First-principles data

| Crystal | Space group | Case | Functional | Remark | Result | lab value |
|---|---|---|---|---|---|---|
| N | Immm | at 1.5 GPa | HSE06+D3(BJ) | - | calculated band gap E_g 8.86 eV | N2 (Pa-3): optical gap 8.5 eV (film, 6 K, VUV absorption) |
| scheelite LuNbO4 | I41/a | - | PBEsol | - | average volume per atom 11.7 Å³/atom | - |
| rhombohedral Sc4InAl3N8 | R3m | - | PBEsol | - | Debye temperature Θ_D from the average sound velocity 848.3 K | - |
| hexagonal CaZnOTe | P63mc | - | PET-OMAD-S (machine-learned potential) | without LO-TO splitting | highest-frequency Γ mode without LO–TO splitting 561 cm⁻¹ | - |